First-principles data

- AlBP2 (P-4m2): DFT (r2SCAN) electron effective mass m* 0.44 m₀
- AlIn3N4 (R-3m): DFT (PBEsol) electron effective mass m* 0.12 m₀
- antifluorite sodium selenide: DFT (r2SCAN) electron effective mass m* 0.26 m₀
- zinc-blende boron phosphide, under 5 GPa: PBE+D3 electron effective mass m* 0.32 m₀ [experiment: BP (zincblende, F-43m) at ambient pressure: electron mass 0.67 m_e (300 K)]
- NiHfGe (F-43m): DFT (PBE) electron effective mass m* 0.63 m₀
- K4H3Br (Pm-3m): DFT (PBE) electron effective mass m* 0.55 m₀
- Al2GaPAs2 (I-4m2): DFT (r2SCAN) (remark: doubtful) electron effective mass m* 0.34 m₀
- YScIn2N4 (P4mm): DFT (r2SCAN) electron effective mass m* 0.34 m₀
- rock-salt lithium chloride: DFT (PBEsol) electron effective mass m* 0.46 m₀
- AlYN2 (P3m1), (0001)-plane biaxial strain: -1%: DFT (LDA) electron effective mass m* 0.27 m₀
- GeSiC2 (R3m), +2.4% biaxial strain in the (0001) plane, other dimensions held: GFN1-xTB (tight binding) electron effective mass m* 0.35 m₀
- ZnMgTe2 (P63mc): LDA+U electron effective mass m* 0.11 m₀
- zinc selenide (ZnSe): r2SCAN+D3(BJ) electron effective mass m* 0.13 m₀ [experiment: electron mass 0.17 m_e (cubic)]
- rock-salt calcium selenide (Fm-3m): WC electron effective mass m* 0.37 m₀
- HgMg3Se4 (P-43m): mBJ electron effective mass m* 0.23 m₀
- zinc silicon nitride (ZnSiN2) (R3m): DFT (r2SCAN) electron effective mass m* 0.25 m₀
- barium tritelluride (BaTe3) (P-421m), constrained to the BaSe3 lattice: SCAN (remark: doubtful: this method may have relaxed the cell to another structure than the given one) electron effective mass m* 0.22 m₀
- rock-salt lead selenide, under uniaxial strain of +3.6% in the [001] direction, other dimensions fixed: DFT (r2SCAN) electron effective mass m* 0.15 m₀ [experiment: unstrained PbSe (Fm-3m): electron mass 0.3 m_e (density-of-states)]
- zinc-blende AlAs (F-43m), +1.6% biaxial strain in the (111) plane, other dimensions held: DFT (PBE) electron effective mass m* 0.33 m₀ [experiment: unstrained AlAs (zinc blende, F-43m): electron mass 0.71 m_e (density-of-states)]
- Al2AsP (P-4m2): DFT (PBEsol) electron effective mass m* 0.29 m₀
- T2-MgAl2C2 (P-3m1), -0.8% biaxial strain in the (11-20) plane: PBE+D3(BJ) electron effective mass m* 0.37 m₀
- AlInP2 (P3m1): DFT (LDA) electron effective mass m* 0.35 m₀
- wurtzite ZnS (P63mc), -1% uniaxial strain along [0001]: DFT (PBE) electron effective mass m* 0.17 m₀ [experiment: unstrained ZnS (P63mc): electron mass 0.28 m_e (experimental value quoted from Madelung's 1992 compilation)]
- rock-salt CaO (Fm-3m), +3.6% biaxial strain in the (001) plane: DFT (r2SCAN) electron effective mass m* 0.59 m₀ [experiment: unstrained CaO (phase not stated): electron mass 0.5 m_e (700 K, Hall mobility)]
- O3-NaScO2 (R-3m): DFT (LDA) electron effective mass m* 1.04 m₀
- cadmoselite (cadmium selenide), under 2 GPa: DFT (PBE) electron effective mass m* 0.06 m₀ [experiment: CdSe (wurtzite, P63mc) at ambient pressure: electron mass 0.13 m_e (300 K)]
- antifluorite rubidium sulfide (Fm-3m): DFT (PBEsol) electron effective mass m* 0.34 m₀
- cadmium telluride (CdTe), ε_[001] = -3%, uniaxial: DFT (PBE) electron effective mass m* 0.05 m₀ [experiment: unstrained CdTe (zincblende, F-43m): electron mass 0.1 m_e]
- zinc-blende AlP (F-43m), at 8 GPa: WC electron effective mass m* 0.30 m₀
- BaAlGeH (P3m1), -1% biaxial strain in the (0001) plane: DFT (PBE) electron effective mass m* 0.26 m₀
- cubic strontium fluoride (Fm-3m), under 20 GPa: DFT (PBEsol) electron effective mass m* 0.51 m₀
- zinc-blende beryllium sulfide, ε_[111] = +1.6%, uniaxial: DFT (r2SCAN) electron effective mass m* 0.37 m₀